DFT results

1. BaNa2S2 in P-3m1, (11-20) surface, 9.1 Å film: r2SCAN E<sub>surf</sub> 0.6 J/m^2
2. O<sub>8</sub>Ti<sub>3</sub>Zr in Pm, monoclinic, neutral O-site vacancy (VO) (site 7 of 8), cell size N<sub>atoms</sub> = 24: PBE computed largest E<sub>g</sub> near the Fermi energy 2.675 eV, computed HOMO-LUMO gap 0.559 eV
3. O<sub>3</sub>W in Pm-3m, cubic, neutral W-site vacancy (VW), supercell of 32 atoms, under oxygen-rich conditions: PBEsol (remark: doubtful: it includes the strain energy of another functional's geometry) energy of formation 9.8 eV
4. ScBi2SbTe6 in Cm: r2SCAN0 computed largest E<sub>g</sub> near the Fermi energy 1.471 eV, computed HOMO-LUMO gap 1.471 eV
5. Lu3Pt3InSn2 in Amm2: LAK (remark: doubtful: it includes the strain energy of another functional's geometry) ΔE<sub>mix</sub> vs. P-62m LuPtSn and P-62m LuPtIn -0.097 meV/atom
6. AlMoNb in P3m1, trigonal, (11-20) face, 11.3-Å-thick slab: revPBE mean density of states in a window of roughly ±0.2 eV centred on E<sub>F</sub> 0.735 states/eV per atom
7. omega-phase Hf: PBEsol mean density of states in a window of roughly ±0.4 eV centred on E<sub>F</sub> 0.902 states/eV per atom
8. β-Si3N4 in P63/m: r2SCAN atomic volume 10 Å^3/atom [expt.: volume = 10.39 Å³/atom (200 K, diffraction)]